Simulation summary

## MgTiGeO5 (space group Amm2), +2.4% biaxial strain in the (010) plane
rigid-ion Morse (force field) results
ΔE vs. the undeformed cell: 8.280 meV atom⁻¹
half-trace of the in-plane stress tensor (compression negative): 4.786 GPa

## GeTi5C5Sn (space group Cm)
GGA-PBE results
remark: doubtful: it includes the strain energy of another functional's geometry
E_f: -0.2 eV per atom

## α-cristobalite silica (space group P4_12_12), +2% [110] uniaxial strain, lateral dimensions fixed
GGA-PBE results
average nearest-neighbour interatomic distance: 1.625 Å
shortest O–X distance (X in the first shell): 1.625 Å
longest O–X distance (X = first-shell neighbor): 1.625 Å

## NaLaTi2O6 (space group I-42m)
GGA-PBE results
mean atomic volume: 12 Å³/atom

## Cs2AgBiF6 (space group Fm-3m)
AM05 results
directionally averaged hole effective mass (harmonic mean): 0.826 m0

## GeSi5N8 (space group Pm), +2% uniaxial strain along [010]
r²SCAN results
directionally averaged hole effective mass (harmonic mean): 1.025 m0
uniaxial stress (+ tensile, − compressive): 9.898 GPa

## NbVSe5 (space group Pmn2_1)
GGA-PBE results
density ρ: 4.333 g/cc
average nearest-neighbour interatomic distance: 2.416 Å
lattice parameter a: 4.146 Å
lattice parameter b: 7.091 Å
unit-cell parameter c: 14.04 Å
mean first-shell distance at the Se site: 2.458 Å

## Pt8In2Sb (space group P4/mmm)
GGA-PBE results
DOS within ~0.4 eV of E_F: 0.420 states/eV per atom

## ZrTiNbN3 (space group P3m1), +5.4% shear strain between [11-20] and [0001]
GGA-PBEsol results
DOS within ~0.2 eV of E_F: 0.398 states/eV per atom
ΔE vs. the undeformed cell: 20.03 meV atom⁻¹
shear stress: 11.55 GPa

## ordered In0.5Ga0.5N (space group P3m1)
GGA-PBEsol results
mean atomic volume: 13 Å³/atom

## Na2Cu2TeO6 (space group C2/m)
GGA-PBEsol results
shortest Cu–X distance (X in the first shell): 1.957 Å
longest Cu–X distance (X = first-shell neighbor): 1.982 Å

## Ru7Ir3 (space group P3m1)
MACE-MPA-0 (machine-learned potential) results
E_f: 0.0 eV per atom

## HfSnS2Se2 (space group P3m1), biaxial ε_∥ = -2.4%, (0001) plane
PBE+D3(BJ) results
mean atomic volume: 23 Å³/atom

## ordered Sn0.5Si0.5O2 (space group Pnc2)
GGA-PBE results
mean atomic volume: 10 Å³/atom

## ordered TiSi0.75Ge0.25 (space group P2/m)
GGA-PBEsol results
DOS within ~0.2 eV of E_F: 0.519 states/eV per atom

## In2Al2P3As (space group R3m), biaxial ε_∥ = -3.6%, (0001) plane
LAK results
directionally averaged hole effective mass (harmonic mean): 0.309 m0

## Ga3As2Sb (space group P3m1), biaxial ε_∥ = -1%, (0001) plane
GGA-PBE results
lattice strain perpendicular to the (0001) planes: 0.443 %

## VMoSe5 (space group Pm), at 2.5 GPa
PET-OMat-S (machine-learned potential) results
remark: doubtful: the cells may differ in a second way, such as a distortion that only some of them made, so their differences needn't come from the stated change
mean atomic volume: 22 Å³/atom

## magnesium titanate (space group C2/m), biaxial ε_∥ = +1%, (001) plane
MACE-MPA-0+D3(BJ) (machine-learned potential) results
mean atomic volume: 11 Å³/atom
experiment: unstrained MgTiO3 (R-3): volume 10.25 Å³/atom (diffraction)

## YIn2GaO6 (space group R3)
AM05 results
calculated VBM–CBM gap: 2.0 eV

## orthorhombic perovskite lanthanum indate
SevenNet-0+D3(BJ) (machine-learned potential) results
E_f: -2.6 eV per atom

## C (space group Fd-3m), +3.6% biaxial strain in the (001) plane
vdW-DF-cx results
mean atomic volume: 6 Å³/atom
experiment: unstrained C (Fd-3m): volume 5.67 Å³/atom (303 K, diffraction)

## HfTiV4H8 (space group I-4)
DFT-LDA results
DOS within ~0.4 eV of E_F: 0.524 states/eV per atom

## TaTi2PtSi4 (space group Pmmm)
GGA-PBE results
calculated VBM–CBM gap: 0.0 eV